PBEsol predicts that Ga₂Pd₂ScY (P3̄m1) has a heat of formation of -0.9 eV/atom.

r2SCAN gives D03 YMg₃ a density of electronic states g(E) within roughly 0.2 eV on either side of the Fermi level of 0.426 states/eV per atom, a mean magnitude of the group velocity on the Fermi surface of 6.820 10⁵ m/s, a Drude ħω_p (rms average over x, y and z) of 4.697 eV and a direction-averaged ρλ of 15.45 10⁻¹⁶ Ω m².

LDA gives CuAg₂Mg (I4/mmm) (+2.4% isotropic strain within the (110) plane) a density of electronic states g(E) within roughly 0.2 eV on either side of the Fermi level of 0.292 states/eV per atom, a mean magnitude of the group velocity on the Fermi surface of 12.00 10⁵ m/s and a ⟨σ_∥⟩ (tension positive) of 4.184 GPa.

PBEsol gives MoPt (Pmma) a density of electronic states g(E) within roughly 0.2 eV on either side of the Fermi level of 0.716 states/eV per atom, a mean magnitude of the group velocity on the Fermi surface of 3.766 10⁵ m/s, a Voigt–Reuss–Hill shear modulus of 156.5 GPa, a polycrystalline Young's modulus (Hill) of 401.3 GPa, a Poisson's ratio (Hill) of 0.282 and an aggregate compressional wave velocity V_P of 5.633 km s⁻¹.

HSE12s gives ZnAgLaAs₂ (P3m1) (keeping the LaAgZnP₂ lattice) a computed energy band gap of 0.5 eV.

SCAN gives B1 strontium oxide (+0.75% strain applied along the [001] axis) a computed smallest direct gap of 3.869 eV. Experimentally, SrO (Fm-3m) has a smallest direct gap of 5.79 eV (at X, at an unstated temperature, by optical measurements, on a single crystal).

HSE06 predicts that ordered In₀.₂₅Ga₀.₇₅As (Pm) (keeping the InGa₃P₄ lattice) has a computed smallest direct gap of 1.367 eV. In the lab, In0.25Ga0.75As (alloy, F-43m) shows a band gap of 1.18 eV (film, strained on GaAs, optical measurement).

GW (G0W0@r2SCAN) predicts that GaSiIO₆ (P312) has a computed energy band gap of 2.6 eV.

HSE06 predicts that Zn₂AuBa (R3̄m) has a density of electronic states g(E) within roughly 0.2 eV on either side of the Fermi level of 0.504 states/eV per atom, a mean magnitude of the group velocity on the Fermi surface of 6.274 10⁵ m/s, a Voigt–Reuss–Hill shear modulus of 14.79 GPa, a polycrystalline Young's modulus (Hill) of 40.01 GPa, an elastic modulus C11 of 103.2 GPa and an elastic modulus C12 of 43.99 GPa.

PET-OMAD-S (machine-learned potential) predicts that ZnBr₃ (C2) (keeping the CdBr₃ lattice) (remark: without LO-TO splitting) has a highest optical phonon frequency at Γ of 219 cm-1.

CHGNet 0.3.0 (machine-learned potential) gives Nb₃Ta₂Ti (P4/mmm) (-1.5% strain applied along the [110] axis) (remark: without LO-TO splitting) a highest optical phonon frequency at Γ of 142 cm-1.

r2SCAN gives Ca6Sn2O (Fm-3m) (remark: doubtful) a directionally averaged hole effective mass (harmonic mean) of 0.578 m₀.

HSEsol+SOC predicts that strontium scandate (Cmcm) has a computed smallest direct gap of 4.492 eV.

r2SCAN gives ScCu4Cd (F-43m) (+1.2% biaxial strain in the (110) plane) a computed energy band gap of 0.0 eV.

HSE06 predicts that BaPt3 (R-3m) has an average volume per atom of 25 Å^3/atom.

HSE06 predicts that Pd5AgTe (P4/mmm) has a heat of formation of -0.3 eV/atom.

PET-MAD-S 1.6 (machine-learned potential) gives Ag₆AsPS₈ (Pm) a compression modulus of 47 GPa.

PET-OMAD-S (machine-learned potential) predicts that Pt3In2S2 (R-3m) (remark: doubtful: the cell is unstable against strain in DFT) has a compression modulus of 84 GPa.

PET-OMat-S (machine-learned potential) gives AlNb₅ (Cmmm) (remark: without LO-TO splitting) a highest optical phonon frequency at Γ of 313 cm-1.

SevenNet-0 (machine-learned potential) gives RuLaBa₂O₆ (R3̄) (+1.5% isotropic strain within the (0001) plane) (remark: not the ground state) an average volume per atom of 16 Å^3/atom. Experimentally, unstrained RuLaBa2O6 (P-1) has a volume of 15.59 Å³/atom (diffraction).

PBEsol predicts that Al₃NP₂ (P4̄m2) has a Voigt–Reuss–Hill shear modulus of 54.83 GPa, a polycrystalline Young's modulus (Hill) of 140.8 GPa, an elastic modulus C11 of 202.0 GPa, an elastic modulus C12 of 56.01 GPa and an elastic modulus C13 of 86.02 GPa.

HSE06 predicts that GaCo₄Y (F4̄3m) (-3% strain applied along the [001] axis) (remark: without LO-TO splitting) has a highest optical phonon frequency at Γ of 307 cm-1.

MACE-MPA-0 (machine-learned potential) predicts that Al₄PtRu₃ (Pmmm) has a softest optical mode frequency at q = 0 (negative if unstable) of 99.27 cm-1.

PBEsol gives Cd₂PdRb₂Cl₈ (C2/m) an average volume per atom of 26 Å^3/atom.

r2SCAN predicts that LaSc2S3 (P-3m1) has a phonon-limited in-plane resistivity ρ_ab at 300 K of 29.16 uOhm cm, a ρ_ph(300 K) along c of 26.66 uOhm cm, an EPC constant λ of 0.565 and a mean free path of electrons at 300 K of 4.413 nm.

r2SCAN+rVV10 predicts that Ni₆VTiSc₄ (C2/m) (at p = 5 GPa) has an average volume per atom of 14 Å^3/atom.

OFR2 gives NiLi7 (Fm-3m) an average volume per atom of 16 Å^3/atom.

r2SCAN gives Ag2CdGeS2Te2 (Fmm2) an average volume per atom of 27 Å^3/atom.

RS-DDH gives Li₂SrGeS₂Se₂ (C2) a computed energy band gap of 3.0 eV.

HSE06 gives IrAl₂ (Pmmm) a density of electronic states g(E) within roughly 0.2 eV on either side of the Fermi level of 0.240 states/eV per atom.

r2SCAN gives InMoTiC (P6₃mc) a computed energy band gap of 0.0 eV.

LDA gives rock-salt CdS (Fm-3m) (+0.5% biaxial strain in the (110) plane) an average volume per atom of 20 Å^3/atom. In the lab, unstrained CdS (F-43m) shows a volume of 24.81 Å³/atom (diffraction).